formula & space group & experimental value & functional & volume [Å³/atom] \\
\hline
LiZrRhPb & P4mm, No. 99 & - & r2SCAN & 18.6 \\
SrZn$_{2}$P$_{2}$ & P$\bar{3}$m1, No. 164 & - & PBE & 20.8 \\
Cs$_{2}$TlIn$_{2}$ & I4/mmm, No. 139 & - & PBE & 42.8 \\
MgWO4 & Imm2 & MgWO4 (P2/c): volume 10.98 Å³/atom (diffraction) & PBE & 30.6 \\
HoNiSi & Pnma, No. 62 & - & PBE & 16.9 \\
tetragonal TlFeO2 & I-42d, no. 122 & - & r2SCAN & 16.4 \\
Ti2SeS5 & Pm & - & HSE06 & 20.7 \\
NaNi$_{3}$B$_{2}$ & P6$_{2}$22, No. 180 & - & r2SCAN & 10.1 \\
ordered TiSe$_{0.5}$S$_{1.5}$ & P$\bar{3}$m1, No. 164 & - & r2SCAN+rVV10 & 20.0 \\
GeH$_{3}$AsO$_{6}$ & P1, No. 1 & - & r2SCAN+rVV10 & 8.8 \\
ThCo$_{2}$Sn$_{2}$ & P4/nmm, No. 129 & - & r2SCAN & 19.7 \\
VTc$_{2}$Rh & Cmcm, No. 63 & - & r2SCAN & 13.9 \\
Hg$_{2}$SiO$_{4}$ & Fddd, No. 70 & - & HSE06 & 15.1 \\
Ag(IO$_{3}$)$_{2}$ & P2$_{1}$/c, No. 14 & - & HSE06+D3 & 17.6 \\
CrV3O6 & Ia-3 & - & r2SCAN & 10.2 \\
ZrWZn & P$\bar{4}$m2, No. 115 & - & PBE & 17.8 \\